formula & symmetry & method & bulk modulus [GPa] & lab value \\
\hline
intermetallic Gd3Fe2Ni7 & R-3m & r2SCAN & 128 & - \\
intermetallic Y3HfIr4 & P4/mmm & r2SCAN & 154 & - \\
Cs3P2I9 & P-3m1 & r2SCAN+rVV10 & 16 & - \\
rhenium nitride (Re2N) & P63/mmc & r2SCAN & 420 & bulk modulus = 401 GPa (powder, experimental bulk modulus from cited work) \\
Cu7Ge & P21/m & r2SCAN & 154 & - \\
neodymium cobalt manganese oxide (Nd2CoMnO6) & P21/c & r2SCAN+U & 174 & - \\
Ba3In2O5Te & P4/mmm & r2SCAN & 77 & - \\
platinum germanide (Pt5Ge) & C2/m & LDA & 268 & - \\